First-principles data

SnCdSSe, sheet by HSE06 -> calculated bandgap energy 1.04 eV
Ge2GaSbTe5 (Cm) by AM05 -> calculated bandgap energy 0.16 eV
InGa3P4 (P3m1) by GW (G0W0@PBE) -> calculated bandgap energy 1.63 eV
cubic Si3N4, (110)-plane biaxial strain: -1.6% by HSE06@PBE -> calculated bandgap energy 4.57 eV; vs expt.: unstrained Si3N4 (Fd-3m): band gap 5.05 eV
B2NP (P3m1), +3% uniaxial strain along [0001], other dimensions held by WC -> calculated bandgap energy 0.23 eV
YAl4N5 (R-3m) by GGA-PBE -> calculated bandgap energy 0.43 eV
WZrS4 (P-6m2), (0001)-plane biaxial strain: -1.5% by GFN1-xTB (tight binding) (remark: doubtful: it relaxed to a cell whose proportions differ from the given one's by over 8%) -> calculated bandgap energy 0.00 eV
Mg3SeTe2 (Imm2) by HSE06+D3(BJ) -> calculated bandgap energy 3.00 eV
YTaAg3Ga3 (P-4m2), (110)-plane biaxial strain: +1.5% by GGA-PBEsol -> calculated bandgap energy 0.00 eV
ordered Ga0.25In0.75Sb (Amm2), [010] axis strained uniaxially by +3.6% by GGA-PBEsol -> calculated bandgap energy 0.00 eV
ordered Sn0.5Si0.25Ge0.25O2 (Pmmm), (001)-plane biaxial strain: -1% by HSE06@PBE -> calculated bandgap energy 3.08 eV
HfO2 (Pa-3) by HSE06 -> calculated bandgap energy 5.56 eV; vs expt.: HfO2 (phase not stated): band gap 5.68 eV (approximate value)